Calculated properties

When unstrained CaTiO3 (Pnma) is measured, the band gap is 3.6 eV (approximate). SCAN0 predicts that tetragonal CaTiO3 (-0.75% uniaxial strain along [001]) has a calculated band gap of 4.9 eV.

PBEsol predicts that rhombohedral LaMgPS (space group R-3m) (remark: without LO-TO splitting) has a top optical phonon of 324 cm⁻¹.

Measurements on HfSe3 (P21/m) find a = 5.379 Å (295 K, powder X-ray diffraction, on the paper's own axes). HSE06+D3 gives HfSe3 (space group P21/m) (-0.75% uniaxial strain along [010]) a lattice constant a of 5.373 Å, a lattice constant b of 3.682 Å, a lattice constant c of 9.624 Å, a density of 7.307 g/cm³, a mean distance to the nearest neighbour of 2.518 Å and a shortest distance from Se to its first shell of neighbours of 2.344 Å.

PET-OMat-S (machine-learned potential) predicts that tetragonal Ba2AgCd4Al3 (space group P-4m2) (remark: without LO-TO splitting) has a top optical phonon of 223 cm⁻¹.

N12-SX predicts that orthorhombic Mg3ZnO4 (space group Cmmm) (on the lattice of Mg3MnO4) has a calculated band gap of 5.2 eV.

LAK gives tetragonal TiVO4 (space group I-4m2) (+0.75% biaxial strain in the (001) plane) a density of states within about 0.2 eV of the Fermi level of 0.542 states/eV per atom, a spin polarisation near the Fermi level of 100 % and a largest spin moment on one atom of 1.055 μB.

r2SCAN predicts that La4Pb2O (space group I4/mmm) has a density of states within about 0.2 eV of the Fermi level of 1.172 states/eV per atom.

TASK predicts that cubic AlTe (space group Fm-3m) has a density of states within about 0.2 eV of the Fermi level of 0.396 states/eV per atom and a mean Fermi velocity of 10.66 10⁵ m/s.

MACE-MPA-0 (machine-learned potential) gives tetragonal BaCaNi2Si2 (space group P4mm) (remark: doubtful: it relaxed to a cell whose proportions differ from the given one's by over 8%) a volume of 23 Å³ per atom.

mBEEF gives monoclinic In8Pb3 (space group C2/m) (remark: doubtful: the k-mesh, or the interpolation on it, may be too coarse) a density of states within about 0.4 eV of the Fermi level of 0.416 states/eV per atom.

PET-OMat-S (machine-learned potential) gives trigonal Cd2MnO3 (space group P-3m1) a lowest optical phonon at the zone centre (negative if imaginary) of 83.54 cm⁻¹.

r2SCAN gives trigonal Sn3SeTe2 (space group P-3m1) a density of 6.258 g/cm³, a mean distance to the nearest neighbour of 3.104 Å, a lattice constant a of 4.424 Å, a lattice constant c of 10.81 Å and a mean distance from the Sn site to its first shell of neighbours of 3.118 Å.

r2SCAN predicts that tetragonal AgFeP (space group P4/nmm) (at 1.5 GPa) has a volume of 14 Å³ per atom.

GAM gives rhombohedral MgPb3SnTe5 (space group R3m) (R3m order with 7% unlike pairs) a calculated band gap of 0.5 eV.

vdW-DF gives CrB-type ScSi (at 8 GPa) a volume of 17 Å³ per atom.

When unstrained BaAl2O4 (P63) is measured, the band gap is 5.8 eV (approximate). PBE0 gives BaAl2O4 (space group P6322) (+1.2% biaxial strain in the (0001) plane) a calculated smallest direct gap of 6.379 eV.

PET-MAD-S 1.6 (machine-learned potential) predicts that orthorhombic Si4Ge3Sn (space group Amm2) (at 2 GPa) has a volume of 22 Å³ per atom.

r2SCAN predicts that tetragonal RuCo2NiAl4 (space group P4/mmm) (-1.2% biaxial strain in the (100) plane) has a density of states within about 0.2 eV of the Fermi level of 0.300 states/eV per atom, a spin polarisation near the Fermi level of 19.06 % and a largest spin moment on one atom of 0.599 μB.

PBEsol predicts that orthorhombic CuNiO2 (space group Pmmm) (-0.5% uniaxial strain along [010]) has a volume of 10 Å³ per atom.

HSE03 gives cubic HfMnIr2 (space group Fm-3m) a calculated band gap of 0.0 eV.

rigid-ion Morse (force field) predicts that monoclinic BaMg2Si2O7 (space group C2/c) (+4.5% biaxial strain in the (001) plane, other dimensions held) has an energy relative to the unstrained cell of 15.65 meV/atom and a mean in-plane stress, positive in tension of 3.099 GPa.

In the lab, unstrained Ti2Rh (phase not stated) shows a band gap of 0 eV (a metal, no gap). LDA predicts that Ti2Rh (space group I4/mmm) (-3% uniaxial strain along [001]) has a calculated band gap of 0.0 eV.

HSE06 gives rhombohedral Ga2Al5P4As3 (space group R3m) (+1.5% biaxial strain in the (10-10) plane) a calculated smallest direct gap of 2.375 eV, an energy relative to the unstrained cell of 5.011 meV/atom and a mean in-plane stress, positive in tension of 2.513 GPa.

r2SCAN+rVV10 predicts that rhombohedral Pb4GeSe3Te2 (space group R-3m) has a mean electron mass of 0.16 electron masses.